Simulation summary

crystal & space group & case & theory & remark & highest-frequency Γ mode without LO–TO splitting [cm^-1] & observed \\
\hline
Pb2TiRuO6 & I4/m & - & SevenNet-0 (machine-learned potential) & without LO-TO splitting & 698 & - \\
GaAlAsSb & Pmm2 & - & GGA-PBEsol & without LO-TO splitting & 343 & - \\
BiCl3 & - & sheet & GGA-PBE & without LO-TO splitting & 241 & - \\
Pb2BiTaO6 & P4/mmm & - & MACE-MPA-0 (machine-learned potential) & without LO-TO splitting & 759 & - \\
CaH2O2 & - & sheet, +1.5% biaxial strain in its plane & MACE-MPA-0 (machine-learned potential) & without LO-TO splitting & 3814 & - \\
Li3Cd & Fm-3m & - & PET-OMat-S (machine-learned potential) & without LO-TO splitting & 346 & - \\
rocksalt HfC & Fm-3m & - & GGA-PBE & without LO-TO splitting & 424 & - \\
Zn6Te5Se & P31m & - & Stillinger-Weber (force field) & without LO-TO splitting & 305 & - \\
Zr4CP4 & I4/mmm & - & GGA-PBEsol & without LO-TO splitting & 405 & - \\
Al2NP & R3m & +3.38% shear strain between [0001] and [1-100] & PBE+D3(BJ) & without LO-TO splitting & 647 & - \\
Ca3BiCl3 & Pm-3m & - & PET-OMat-S+D3(BJ) (machine-learned potential) & without LO-TO splitting & 253 & - \\
hcp Y & P63/mmc & - & CHGNet 0.3.0 (machine-learned potential) & without LO-TO splitting & 111 & - \\
Sb2Se2Te & - & sheet, +1.5% biaxial strain in its plane & rev-vdW-DF2 & without LO-TO splitting & 185 & - \\
As2Te2Se & R3m & - & SevenNet-l3i5+D3(BJ) (machine-learned potential) & without LO-TO splitting & 213 & - \\
MoSiAs & P4/nmm & - & r²SCAN & without LO-TO splitting & 442 & - \\
In4YSc3N8 & P3m1 & - & PET-OMat-S (machine-learned potential) & without LO-TO splitting & 626 & - \\
Cs2FCl & R-3m & -1.2% biaxial strain in the (0001) plane & GGA-PBEsol & without LO-TO splitting & 178 & - \\
In3GaNSb3 & Pmm2 & - & GGA-PBEsol & without LO-TO splitting & 326 & - \\
C15 CaAl2 & Fd-3m & - & PBE+D4 & without LO-TO splitting & 354 & - \\
hcp Ag & - & - & GFN1-xTB (tight binding) & without LO-TO splitting & 160 & - \\
IrO2 & P42/mnm & uniaxial strain ∥ [001]: +1% & r²SCAN & without LO-TO splitting & 755 & unstrained IrO2 (rutile, P42/mnm): highest zone-centre phonon = 752 cm⁻¹ (A1g, highest of Raman-active modes only, Raman scattering) \\
MgTiO3 & I4/mcm & - & MACE-MPA-0 (machine-learned potential) & without LO-TO splitting & 883 & MgTiO3 (R-3): highest zone-centre phonon = 714 cm⁻¹ (powder, 293 K, Raman spectroscopy) \\
Mn2Fe3 & C2/m & - & MACE-MPA-0 (machine-learned potential) & without LO-TO splitting & 233 & - \\
Cd2STe & P3m1 & (0001) in-plane biaxial strain of +4.5% & GGA-PBEsol & without LO-TO splitting & 251 & - \\